1. columbite CoNb₂O₆: Boltzmann equation in r2SCAN+U (remark: without scattering by spins) κL,max/κL,min at room temperature from the r²SCAN+U phonon BTE 1.43, smallest eigenvalue of the κ_lat tensor (r2SCAN+U, T = 300 K) 4.82 W/m-K, r2SCAN+U BTE lattice thermal conductivity κ_lat at room temperature, averaged over x, y and z 5.53 W/m-K
2. Be₄CdTe₅ [I4̄, no. 82], temperature: 900, bands: hse06, carriers: electrons, doping: 19: AMSET without the carriers' screening of phonons (r2SCAN's bands fitted to HSE06's, with spin-orbit coupling) Seebeck coefficient calculated with AMSET at 900 K and an electron concentration of 10¹⁹ cm⁻³ -461 μV/K, (S²σ)_max (n-type, T = 900 K, AMSET) 27.3 μW/(cm K²), maximum n-type power factor along the best axis at 900 K (AMSET) 32.9 μW/(cm K²), n-type power factor anisotropy at 900 K (AMSET, best-axis peak over worst-axis value at the same doping) 1.4, peak dimensionless figure of merit for electron carriers at 900 K with an assumed phonon thermal conductivity κph 1.35
3. CeO₄Sr₂ [Pbam, no. 55]: HSE06 calculated Eg^dir 4.27 eV
4. Cu₂HfIn [Fm3̄m, no. 225]: r2SCAN width of the hyperbolic energy window 0.00 eV, CIE 1976 a,b chroma 9, lightness L* 74, a* 7, b* color value (+ yellow, − blue) 6, smallest principal plasma frequency ħω_p 5.59 eV
5. Sc4CoPt [I422], (111) surface: r2SCAN electron work function 3.20 eV
6. ordered CdTe₀.₂₅S₀.₇₅ [I4̄2m, no. 121], wavelength: 670, thickness: 2500, diameter: 30, bias: 5, gap: HSE06, bands: semilocal: HSE06, with r2SCAN's spin-orbit correction calculated absorber energy bandgap (Eg) in the photodiode 1.72 eV
7. alpha-Ga₂O₃: HSE06 static dielectric constant κ 14.2; vs observed: Ga2O3 (alpha, corundum, R-3c): static permittivity = 18.01 (film, along c, 300 K, infrared ellipsometry with LST relation)
8. As₂Sc₇Te₂ [Imm2, no. 44]: r2SCAN+rVV10 density 4.97 g cm⁻³, energy above the convex hull of competing phases 52 meV per atom, cohesive energy per atom 4.78 eV atom⁻¹, Fermi-level density of states 0.50 per eV per atom
9. Ag₅Cd₅Sr₂ [Cmmm, no. 65]: r2SCAN density 7.61 g cm⁻³, energy above the convex hull of competing phases -1 meV per atom, cohesive energy per atom 2.18 eV atom⁻¹, Fermi-level density of states 0.41 per eV per atom
10. Ca₃Cu₂O₅ [Immm, no. 71]: r2SCAN+U (remark: without scattering by spins) lattice thermal conductivity along the a axis at room temperature from the Boltzmann transport equation with r2SCAN+U 7.46 W/m-K, b-axis κL at room temperature from the phonon BTE with r2SCAN+U 8.65 W/m-K, κph ∥ c (300 K, BTE, r2SCAN with Hubbard U) 6.01 W/m-K, largest principal value of the r2SCAN+U BTE lattice thermal conductivity tensor at room temperature 8.65 W/m-K, average lattice thermal conductivity of the isotopically pure crystal at room temperature (BTE, r2SCAN+U) 7.45 W/m-K
11. Bi6MoO12 [P21], (100) surface: r2SCAN surface energy γ 0.41 J m⁻²
12. As₄Ga₂Sr₃ [C2/c, no. 15]: r2SCAN bulk modulus B0 48 GPa